Calculated properties

Experiment gives BiCdO2Cl (P21/m) a volume of 18.65 Å³/atom (293 K, diffraction). BiCdO2Cl (P21/m) was studied in RPBE (remark: it relaxed far from the starting structure), where its V/N equals 23 A^3/atom. Measurements on Zn2SiO4 (R-3) find a volume of 12.42 Å³/atom (diffraction). Zn2SiO4-I was studied in RPBE, where its V/N equals 13 A^3/atom. Experimentally, Pb3O4 (P42/mbc) has a volume of 18.20 Å³/atom (293 K, diffraction). tetragonal Pb3O4 was studied in vdW-DF-cx, where its V/N equals 19 A^3/atom. Within r2SCAN+D4, Al2SiO4(OH)2 (Pnma) is found to have a V/N of 8 A^3/atom. Measurements on K2Hg3Sn2S8 (Aea2) find a volume of 27.20 Å³/atom (293 K, diffraction). Within HSE06, α-K2Hg3Sn2S8 is found to have a V/N of 29 A^3/atom. Experimentally, CaB6 (Pm-3m) has a volume of 10.21 Å³/atom (diffraction). CaB6 (Pm-3m) was studied in optB88-vdW, where its V/N equals 10 A^3/atom. In experiments on CaTa4O11 (P6322), the volume is 12.81 Å³/atom (diffraction). calciotantite (CaTa4O11) was studied in rVV10, where its V/N equals 13 A^3/atom. When V5Si3 (I4/mcm) is measured, the volume is 13.21 Å³/atom (diffraction). Within r2SCAN0, V5Si3 (I4/mcm) is found to have a V/N of 12 A^3/atom.